First-principles data

LDA predicts that SnSi7C8 in Cm has a reciprocal of the direction-averaged inverse hole effective mass of 0.695 mₑ.
PBE gives tetragonal Fe$_2$NiRu in No. 123 (constrained to the RuFe$_2$Pt lattice) (remark: doubtful: it relaxed to a cell whose proportions differ from the given one's by over 8%) a density of states N(E) averaged over approximately E$_F$ ± 0.2 eV of 1.526 states/eV per atom, a Fermi velocity averaged over the Fermi surface of 1.854 10⁵ m/s, a spin polarisation of the electronic states near the Fermi level of -38.15 % and a highest spin magnetic moment among all atomic sites of 3.024 μ_B.
rev-vdW-DF2 gives monoclinic MoS$_6$Sn$_2$ in No. 12 (biaxially strained by -2.4% in the (001) plane) a calculated bandgap of 0.00 eV.
rev-vdW-DF2 gives monoclinic Ge$_4$SSe$_2$Te in No. 6 (biaxially strained by +2% in the (001) plane) a lattice parameter a of 4.552 Å, a b-axis lattice constant of 3.998 Å, a lattice parameter c of 10.98 Å, a density of 5.052 g cm⁻³, a nearest-neighbor distance averaged over all atoms of 2.559 Å and a min. Ge–1NN distance of 2.406 Å.
PET-MAD-S 1.6 (machine-learned potential) predicts that rhombohedral AsBeK$_4$P in No. 160 (+1.12% shear deformation between [1$\bar{1}$00] and [0001]) has a strain energy of 0.064 meV atom⁻¹ and a shear component of the stress tensor of 0.054 GPa.
PBE predicts that rhombohedral Al$_3$N$_8$V$_3$ in No. 166 has a calculated bandgap of 0.32 eV.
PBEsol gives Ga5AlP3Sb3 in R3 (on the lattice of Ga5AlAs3Sb3) a density of states N(E) averaged over approximately E$_F$ ± 0.4 eV of 0.080 states/eV per atom.
PBE gives FeAsI in Pmn21 a min. optical phonon freq. at Γ (imag. as negative) of 97.79 cm-1.
PBE predicts that K2NiF4-type Ba$_2$O$_4$Zr has a V/N of 17.3 Å³/atom. When it is measured, the volume is 17.16 Å³/atom (diffraction).
PBEsol predicts that zincblende Si$_{0.5}$Ge$_{0.5}$ in No. 216 (uniaxial strain ε = +2% along [111]) (remark: doubtful: the k-points may have missed a band edge, or a crossing of bands) has an electron effective mass m* of 0.27 mₑ.
PBE gives orthorhombic TiW$_3$ in No. 40 a ΔE$_f$ of 0.05 eV per atom.
LDA predicts that Cd7Sn in P4/mmm has a V/N of 20.6 Å³/atom.
LDA gives Cs in Im-3m a density of states N(E) averaged over approximately E$_F$ ± 0.2 eV of 1.272 states/eV per atom and a Fermi velocity averaged over the Fermi surface of 5.318 10⁵ m/s.
mBJ gives monoclinic I$_2$Mn in No. 12 (uniaxial strain ε = +3.6% along [010]) a highest spin magnetic moment among all atomic sites of 4.447 μ_B. As measured, unstrained I2Mn (trigonal, P-3m1) has an ordered moment of 4.6 μB (for Mn, 1.3 K).
PET-OMAD-S (machine-learned potential) predicts that rhombohedral AlBSb$_2$ in No. 160 has a V/N of 23.1 Å³/atom.
r²SCAN+rVV10 predicts that monoclinic NiO$_4$W in No. 13 (under uniaxial strain of +3% in the [100] direction, other dimensions fixed) (remark: not the ground state) has a highest spin magnetic moment among all atomic sites of 1.662 μ_B. Experiment gives NiO4W (P2/c) an ordered moment of 2.25 μB (for Ni, by neutron diffraction, on a single crystal).
r²SCAN+rVV10 gives BiTaS2Se2 in P3m1 a density of states N(E) averaged over approximately E$_F$ ± 0.2 eV of 0.676 states/eV per atom.
r2SCAN gives triclinic Ge$_3$N$_8$SiZn$_4$ in No. 1 (uniaxial strain ε = +2.4% along [010]) a V/N of 11.8 Å³/atom.
PBE0 gives CaTiO3 in P4mm (on the lattice of PbTiO3) a calculated direct band gap of 5.120 eV. When unstrained CaTiO3 (orthorhombic perovskite, Pnma) is measured, the smallest direct gap is 3.5 eV (Gamma-Gamma, approximate).
PBE+U gives cubic Ba$_4$O$_{16}$V$_7$ in No. 217 a V/N of 20.2 Å³/atom.
vdW-DF-cx gives rhombohedral CoFe$_2$Ni in No. 166 a density of states N(E) averaged over approximately E$_F$ ± 0.2 eV of 1.413 states/eV per atom, a Fermi velocity averaged over the Fermi surface of 2.280 10⁵ m/s, a spin polarisation of the electronic states near the Fermi level of -24.06 % and a highest spin magnetic moment among all atomic sites of 2.240 μ_B.
PBEsol predicts that orthorhombic ordered Hf$_{0.75}$Zr$_{0.25}$O$_2$ in No. 25 (biaxially strained by -1.5% in the (010) plane) has a d$_{max}$ from Zr to its first coordination shell of 2.087 Å and a lattice strain perpendicular to the (010) planes of 1.229 %.
r2SCAN predicts that Li8GeO6 in P63cm (+1.5% uniaxial strain along [1-100]) has a calculated bandgap of 4.35 eV.
PBEsol predicts that InGa5N6 in Cm (+3% biaxial strain in the (001) plane) has a V/N of 12.4 Å³/atom.
PBEsol predicts that Si has a density of 2.325 g cm⁻³, a nearest-neighbor distance averaged over all atoms of 2.353 Å, a lattice parameter a of 5.434 Å and a shortest distance between silicon and a neighbouring atom of 2.353 Å. Experimentally, Si (Fd-3m) has a density of 2.33 g/cm³ (bulk) and a = 5.429 Å (diamond, 298 K).
PET-OMAD-S (machine-learned potential) gives orthorhombic AlAs$_3$Sr$_3$ in No. 64 (uniaxial strain ε = -4.5% along [100]) a V/N of 27.4 Å³/atom. As measured, unstrained AlAs3Sr3 (Cmce) has a volume of 28.48 Å³/atom (200 K, diffraction).
PBEsol predicts that monoclinic HfN$_5$Nb$_2$Zr$_2$ in No. 8 (uniaxial strain ε = +1.5% along [010]) has a V/N of 11.3 Å³/atom.
PBE+D3 gives orthorhombic CdMgO$_4$Zn$_2$ in No. 44 (remark: doubtful: the gap is so narrow that the bands may be inverted) a reciprocal of the direction-averaged inverse hole effective mass of 0.972 mₑ.
r2SCAN predicts that tetragonal IPPd$_8$ in No. 81 has a density of states N(E) averaged over approximately E$_F$ ± 0.2 eV of 0.456 states/eV per atom.
MACE-MPA-0 (machine-learned potential) gives trigonal Cu$_2$InO$_4$Sc in No. 164 (remark: without LO-TO splitting) a highest optical phonon frequency at Γ of 679 cm-1.
PBE gives Mn5Ge3 in P63/mcm a density of states N(E) averaged over approximately E$_F$ ± 0.4 eV of 0.693 states/eV per atom, a spin polarisation of the electronic states near the Fermi level of -16.91 % and a highest spin magnetic moment among all atomic sites of 3.013 μ_B. As measured, it has an ordered moment of 2.6 μB (hexagonal D8_8 Mn5Si3-type, for Mn, magnetometry).
PBE+D3(BJ) gives monoclinic BiSbTe$_3$ in No. 12 a K$_0$ of 38 GPa.